Simulation summary

At the r2SCAN+rVV10 level, Li2ReCl6 (P-31m) (remark: not the ground state) shows a volume of 21.4 A^3/atom.

At the r2SCAN level, YScCu2Te4 (P2/m) shows a ΔE_f of -1.00 eV atom⁻¹.

According to r2SCAN+rVV10, BaFMgP (P4/nmm, no. 129) has a second-order elastic constant C33 of 72.08 GPa, a second-order elastic constant C44 of 33.47 GPa, a Poisson's ratio (Voigt–Reuss–Hill average) of 0.247, a longitudinal sound velocity v_l (polycrystalline) of 4.944 km s⁻¹, a v_t (polycrystal) of 2.864 km s⁻¹ and an elastic-constant Debye temperature T_D of 338.7 K.

At the PBEsol level, CrMoP8 (C2, no. 5) shows a ΔE_f of -0.39 eV atom⁻¹.

At the HSE06 level, Cd2GaLiSe4 (I-42m, no. 121) shows a calculated min. direct gap of 2.323 eV.

According to Stillinger-Weber (force field), Hg4S3Te3Zn2 (P3m1, no. 156) has a G_VRH of 20.06 GPa, a Hill-averaged Young's modulus of 53.97 GPa, a second-order elastic constant C11 of 84.04 GPa, a second-order elastic constant C12 of 44.23 GPa, a second-order elastic constant C13 of 43.15 GPa and a second-order elastic constant C33 of 95.16 GPa.

According to HSE06, CaEuFe4Si4 (Cmmm, no. 65) (-2% biaxial strain in the (010) plane) (remark: doubtful) has a volume of 16.7 A^3/atom.

At the r2SCAN level, Li2BrI (P4/mmm) shows a volume of 23.9 A^3/atom.

At the r2SCAN level, Ti3SnO8 (P2) (-0.75% uniaxial strain along [100]) shows a unit cell dimension a of 4.570 Å, a b-axis lattice constant of 5.611 Å, a cell parameter along the c axis of 4.995 Å, a density ρ of 5.061 g/cm^3, an average distance from each atom to its closest neighbor of 1.905 Å and a shortest Ti–neighbor distance in the first coordination shell of 1.860 Å.

At the PBEsol+D3 level, BaAgPS4 (I-4) (remark: doubtful: it relaxed to a cell whose proportions differ from the given one's by over 8%; without LO-TO splitting) shows a highest optical phonon frequency at Γ of 533 cm^-1.

At the r2SCAN+D3(BJ) level, P (phosphorus) (P2/m, no. 10) (remark: doubtful: the gap is so narrow that the bands may be crossed or inverted) shows a calculated energy gap of 0.10 eV. In experiments on P (black phosphorus (orthorhombic), Cmce), the band gap is 0.33 eV (4.4 K, scanning tunneling spectroscopy).

According to PBEsol+D3(BJ)-ATM, O9Sr3Ta2Ti (P-3m1, no. 164) has a volume of 12.4 A^3/atom.

At the r2SCAN level, AsCsNaRb (P63mc, no. 186) shows a calculated min. direct gap of 0.589 eV.

At the HISS level, C4H5NO4S (P-1, no. 2) (+2% biaxial strain in the (100) plane, other dimensions held) shows a calculated min. direct gap of 5.524 eV.

According to MACE-MPA-0 (machine-learned potential), Mo4Rh8Co3Ni (Cm) (-1% biaxial strain in the (010) plane) has a volume of 13.4 A^3/atom.

According to TM, Mn3Sn (Pm-3m, no. 221) (remark: not the ground state) has a density of states N(E) averaged over approximately E_F ± 0.2 eV of 1.120 states/eV per atom, a ⟨v_F⟩ of 1.510 10⁵ m/s, a spin polarization near the Fermi level of -50.55 % and a maximum local spin moment of 2.286 Bohr magnetons. When Mn3Sn (P63/mmc) is measured, the ordered moment is 2.54 μB (single crystal, for Mn, single-crystal neutron diffraction at 300 K).

At the r2SCAN level, La2Mn17 (R-3m, no. 166) (remark: doubtful) shows a calculated energy gap of 0.00 eV.

At the PBEsol level, Ag3Co12Pd (P-6m2, no. 187) shows a net spin moment of 1.22 μB/atom.

At the HSE06 level, CrSnS2 (R-3m) (spins up-up-down) shows a calculated energy gap of 0.00 eV.

According to PBEsol, IrTi8 (I4/mmm, no. 139) (at 4 GPa) has a density of states N(E) averaged over approximately E_F ± 0.2 eV of 1.646 states/eV per atom.

According to r2SCAN, Cu2SnTe3 (Cmc21) (-1% biaxial strain in the (001) plane) has a density of states N(E) averaged over approximately E_F ± 0.4 eV of 0.242 states/eV per atom, a strain energy per atom of 2.187 meV per atom and a mean in-plane stress (negative in compression) of -1.091 GPa.

According to HSE06, AgCu2Sn4 (C2/m, no. 12) has an elastic-constant Debye temperature T_D of 196.8 K.

At the PBEsol level, B4C2Cu3RhY2 (C222, no. 21) shows a calculated energy gap of 0.00 eV.

At the CAM-B3LYP level, Hg8SeTe7 (Fmm2) (remark: doubtful: the run may have ended in a false, metastable or unconverged electronic or spin state) shows a calculated min. direct gap of 0.699 eV.

At the r2SCAN level, AlInIr4Mn2 (P4/mmm, no. 123) shows a lowest zone-center optical phonon frequency (negative if imaginary) of 90.19 cm^-1.

At the evGW0+BSE level, AgNCO (Cmcm) shows an exciton binding energy (lowest direct state) of 0.556 eV and a n at 589 nm including e–h interaction of 2.080.

At the rev-vdW-DF2 level, Sb2S2Se (R-3m) shows a ΔE_f of -0.30 eV atom⁻¹.

At the PBEsol+DMFT level, MnPt7 (Cmmm, no. 65) (-0.75% biaxial strain in the (001) plane) shows a maximum long-time d-shell magnetic moment in the paramagnetic phase of 3.897 Bohr magnetons and a largest instantaneous d-electron local moment of 4.011 Bohr magnetons.

At the PET-OMat-S (machine-learned potential) level, Ag4Al5Ni (P3m1, no. 156) (-3% biaxial strain in the (0001) plane) shows a strain energy per atom of 13.59 meV per atom and a mean in-plane stress (negative in compression) of -4.865 GPa.

At the HSE06+BSE level, C16H11IO (P1, no. 1) shows an exciton binding energy (lowest direct state) of 1.720 eV and an energy of the first bright exciton of 2.208 eV.

At the PET-OMAD-S+D3(BJ) (machine-learned potential) level, As4IrRh3Ti4 (P-43m, no. 215) shows a ΔE_f of -0.85 eV atom⁻¹.

At the PET-MAD-S 1.6 (machine-learned potential) level, Ti4N3 (Cmmm) (remark: without LO-TO splitting) shows a highest optical phonon frequency at Γ of 631 cm^-1.